Mn2CoGa (space group F-43m), +0.8% biaxial strain in the (111) plane; MS-PBEl; magnetic moment 2.00 Bohr magnetons per atom [experimental value: unstrained Mn2CoGa (F-43m): saturation moment per atom = 0.5125 μB (polycrystal, 5 K, SQUID VSM magnetisation)]
cubic Cr8N (space group No. 225); DFT (PBEsol); frequency of the lowest Γ-point optical mode (negative values denote imaginary frequencies) -33.83 cm^-1
triclinic ordered Al0.5In0.5Te0.5S2.5 (space group No. 1); DFT (PBEsol); static dielectric constant ε0 17.5
orthorhombic ScInZnSe3 (space group No. 63), under biaxial strain of +2% in the (010) plane; OFR2; volume 24.4 A^3/atom
monoclinic Mg3HgRhNi (space group No. 5); DFT (PBEsol); polycrystalline P-wave velocity 3.888 km/s; polycrystalline transverse sound velocity 2.001 km/s; Debye temperature from elastic constants 256.6 K
L10 MnPd, -2.25% axial strain in the [110] direction; PBEsol+DMFT; largest local d moment surviving at long times in the paramagnet 3.966 Bohr magnetons; maximum short-time (τ = 0) d-shell moment 4.044 Bohr magnetons
tetragonal ZrRuNiSi2 (space group No. 119); DFT (PBEsol); theoretical band-gap energy 0.00 eV
tetragonal Cs2MgH4 (space group No. 139), under biaxial strain of +2.4% in the (100) plane; DFT (PBEsol); static dielectric constant ε0 9.2
trigonal Rh2Al3 (space group No. 164); HSE06 hybrid DFT (remark: without LO-TO splitting); ω_max(Γ) 348 cm^-1
AgSn2 (space group R-3m); HSE06 hybrid DFT; theoretical band-gap energy 0.00 eV
ZnPdAu6 (space group I4/mmm); PET-MAD-S 1.6 (machine-learned potential); second-order elastic constant C44 29.70 GPa; Hill-averaged Poisson ratio 0.405; polycrystalline P-wave velocity 3.018 km/s; polycrystalline transverse sound velocity 1.204 km/s; Debye temperature from elastic constants 158.3 K
orthorhombic ScZr2N3 (space group No. 71); DFT (PBEsol); intrinsic resistivity at 300 K 11.4 uOhm cm
tetragonal PtAg2Cu4 (space group No. 139); rMS-RPBEl; E_form 0.12 eV/atom
tetragonal GaAl5P6 (space group No. 115), external pressure of 1 GPa; PET-OMat-S (machine-learned potential); lattice thermal conductivity at 300 K, averaged over x, y and z 44.83 W/mK; κph(300 K) perpendicular to the c axis 50.91 W/mK; lattice thermal conductivity κL along c at 300 K 32.67 W/mK; isotopically pure lattice thermal conductivity κ_pure at 300 K, averaged over x, y and z 45.40 W/mK
orthorhombic Cd2MgS2Te (space group No. 44); DFT (PBEsol); frequency of the lowest Γ-point optical mode (negative values denote imaginary frequencies) 48.05 cm^-1
CrB-type nickel monoboride, under +4.5% shear between [100] and [010]; DFT-LDA; DOS within ~0.2 eV of EF 0.280 states/eV per atom; average vF 4.650 10⁵ m/s; E_strained − E_unstrained 7.059 meV per atom; shear stress 6.574 GPa
monoclinic AuSn2 (space group No. 15); DFT (PBEsol); total EPC strength λ 0.722; mean free path of electrons at 300 K 7.131 nm
monoclinic C2Cl4S2 (space group No. 14), external pressure of 1.5 GPa; rVV10; frequency of the lowest Γ-point optical mode (negative values denote imaginary frequencies) 34.18 cm^-1
rhombohedral LaNiSi2 (space group No. 160), using the SrNiSi2 cell parameters; DFT (PBEsol); ρ0λ within the basal plane 15.73 10⁻¹⁶ Ω m²; c-axis resistivity–mean free path product 23.83 10⁻¹⁶ Ω m²
PdCuGa2 (space group P4/mmm); r2SCAN meta-GGA; E_form -0.28 eV/atom
AuCoS2 (space group P63/mmc); HSE06 hybrid DFT; theoretical minimum direct band gap 2.330 eV; directionally averaged hole effective mass (harmonic mean) 0.556 m_e
Au2ZnSb (space group R3m); HISS+SOC; theoretical band-gap energy 0.00 eV
AgSb (space group I41/amd); DFT (PBEsol); DOS within ~0.2 eV of EF 0.448 states/eV per atom; unscreened plasma energy averaged over polarisation directions 6.537 eV; ab-plane unscreened plasma frequency 5.831 eV; c-axis unscreened plasma energy 7.759 eV; product of resistivity and electron mean free path, averaged over directions 10.66 10⁻¹⁶ Ω m²; ρ0λ within the basal plane 12.87 10⁻¹⁶ Ω m²
tetragonal MgSc2Pd3 (space group No. 123), external pressure of 10 GPa; HSE06 hybrid DFT; volume 16.1 A^3/atom
trigonal Hg4Zn2S3Se3 (space group No. 156); r2SCAN+SOC; E_form -0.44 eV/atom
monoclinic ordered InSnI0.5Br2.5 (space group No. 8); DFT (PBEsol); G_VRH 5.46 GPa; polycrystalline Young's modulus (Hill) 14.15 GPa; largest normal-mode wavenumber at the simulation cell's Brillouin-zone center 158.8 cm^-1; mixing enthalpy with respect to C2/m InSnI3 and C2/m InSnBr3 1.844 meV per atom; Hill-averaged Poisson ratio 0.296; polycrystalline P-wave velocity 1.998 km/s
CaMg3Zn (space group I4mm); r2SCAN meta-GGA; c-axis resistivity–mean free path product 10.56 10⁻¹⁶ Ω m²
trigonal Ca3Cu2Zn2P4 (space group No. 164), -1.5% axial strain in the [0001] direction; r2SCAN meta-GGA; strain averaged over the two transverse directions 0.242 %
monoclinic AgHg2GaSe3S (space group No. 8); DFT (PBEsol); volume 25.6 A^3/atom
cubic Ca3AlO (space group No. 221); LAK; volume 22.7 A^3/atom
orthorhombic gallium monosulfide (space group No. 58); HSE06 hybrid DFT; theoretical band-gap energy 3.00 eV [experimental value: GaS (β): band gap = 2.5 eV (indirect)]
cubic ZrCoNiZn (space group No. 216); PET-OMat-S (machine-learned potential); G_VRH 36.83 GPa; polycrystalline Young's modulus (Hill) 101.7 GPa; second-order elastic constant C11 160.8 GPa; second-order elastic constant C12 132.2 GPa; second-order elastic constant C44 67.99 GPa; Hill-averaged Poisson ratio 0.380